DFT results

monoclinic Ti2V2Si3Pd [Pm]
functional: MACE-MPA-0 (machine-learned potential)
average volume per atom: 15 Å³/atom

tetragonal ordered Sr0.5Ba0.5TiO3 [P4/mmm], biaxially strained by +2% in the (001) plane
functional: DFT-PBEsol
average volume per atom: 12 Å³/atom

rhombohedral ordered Zr0.2Ti0.8N [R-3m], biaxially strained by +1.6% in the (10-10) plane
functional: LAK
average volume per atom: 11 Å³/atom

rhombohedral RuCo2IrSi8 (ruthenium cobalt iridium silicide) [R3m]
functional: DFT-PBE
average volume per atom: 14 Å³/atom

rhombohedral LaYAlGaO6 [R3], biaxially strained by -1.5% in the (0001) plane
functional: SevenNet-0+D3(BJ) (machine-learned potential)
average volume per atom: 11 Å³/atom

LaLuO3 [Pnma]
functional: MACE-MPA-0+D3(BJ) (machine-learned potential)
average volume per atom: 14 Å³/atom

GaAlN2 [P4/mmm], -0.8% biaxial strain in the (001) plane
functional: SevenNet-0 (machine-learned potential)
average volume per atom: 9 Å³/atom

VMnNiSi [I-4m2], at 16 GPa
functional: MACE-MPA-0 (machine-learned potential)
average volume per atom: 11 Å³/atom

rhombohedral ordered Hf0.2Zr0.4Ti0.4N [R3m], biaxially strained by +1.6% in the (0001) plane
functional: DFT-PBEsol
average volume per atom: 11 Å³/atom

trigonal Mn2NCl [P3m1], biaxially strained by +1.2% in the (0001) plane
functional: DFT-PBE
average volume per atom: 14 Å³/atom

palmierite-type strontium orthovanadate
functional: DFT-PBEsol
average volume per atom: 14 Å³/atom
expt.: volume 14.10 Å³/atom (diffraction)

orthorhombic LuYGa2O6 (lutetium yttrium gallium oxide) [Imm2]
functional: DFT-r2SCAN
average volume per atom: 11 Å³/atom

trigonal intermetallic RuIrCo [P3m1], biaxially strained by -0.75% in the (0001) plane
functional: SevenNet-l3i5 (machine-learned potential)
average volume per atom: 13 Å³/atom

SiO2 [I41/amd]
functional: BLYP+D4
average volume per atom: 9 Å³/atom
expt.: SiO2 (P3221): volume 12.56 Å³/atom (diffraction)

orthorhombic BaPbRu2O6 (barium lead ruthenium oxide) [Imm2]
functional: MACE-MPA-0 (machine-learned potential)
average volume per atom: 13 Å³/atom

monoclinic CoPtNi2Si4 (cobalt platinum nickel silicide) [Pm], biaxially strained by -1% in the (001) plane
functional: DFT-r2SCAN
average volume per atom: 12 Å³/atom

tetragonal intermetallic RuAl2 [I4/mmm], under 15 GPa
functional: DFT-PBEsol
average volume per atom: 13 Å³/atom

ZrO2 [P42/nmc], +1% uniaxial strain along [110]
functional: PET-OMat-S (machine-learned potential)
average volume per atom: 12 Å³/atom
expt.: unstrained ZrO2 (P42/nmc): volume 11.16 Å³/atom (diffraction)

LaAl6 [Pm-3m]
functional: DFT-r2SCAN
average volume per atom: 31 Å³/atom

cubic intermetallic Li2AuSn [F-43m], biaxially strained by -1.2% in the (111) plane
functional: DFT-r2SCAN
average volume per atom: 17 Å³/atom
expt.: unstrained Li2AuSn (F-43m): volume 16.68 Å³/atom (diffraction)

tetragonal intermetallic MoCo [P4/mmm]
functional: MACE-MPA-0 (machine-learned potential)
average volume per atom: 13 Å³/atom

monoclinic GaIn2BP4 [Pm]
functional: DFT-r2SCAN
average volume per atom: 21 Å³/atom

4H-germanium
functional: optB88-vdW
average volume per atom: 24 Å³/atom
expt.: Ge (Fd-3m): volume 22.63 Å³/atom (298 K, diffraction)

rhombohedral ordered Sc0.4In0.2Al0.4N [R-3m]
functional: PET-MAD-S 1.6 (machine-learned potential)
average volume per atom: 10 Å³/atom

trigonal ordered Cd0.5Mg0.5S0.5Se0.5 [P3m1]
functional: PET-OMAD-S (machine-learned potential)
average volume per atom: 25 Å³/atom

orthorhombic HfNbTi2Si4 (hafnium niobium titanium silicide) [Pmmm], biaxially strained by -1.6% in the (100) plane
functional: PET-OMat-S (machine-learned potential)
average volume per atom: 16 Å³/atom

LaYO3 [P3m1], +4.5% biaxial strain in the (10-10) plane
functional: DFT (LDA)
average volume per atom: 15 Å³/atom

Sr3ZrOsO7 [I4mm]
functional: DFT-PBEsol
average volume per atom: 14 Å³/atom

hexagonal ordered Ta0.5Nb0.5C [P-6m2], under 3 GPa
functional: PET-OMat-S (machine-learned potential)
average volume per atom: 11 Å³/atom

cubic ordered CsI0.5Br0.5 [Fm-3m], biaxially strained by -1.6% in the (001) plane
functional: DFT-PBE
average volume per atom: 46 Å³/atom

tetragonal intermetallic CoNi3Al4 [P4/mmm], biaxially strained by +0.75% in the (001) plane
functional: EAM (force field)
average volume per atom: 13 Å³/atom

ZnSiN2 [R3m]
functional: MACE-MPA-0+D3(BJ) (machine-learned potential)
average volume per atom: 11 Å³/atom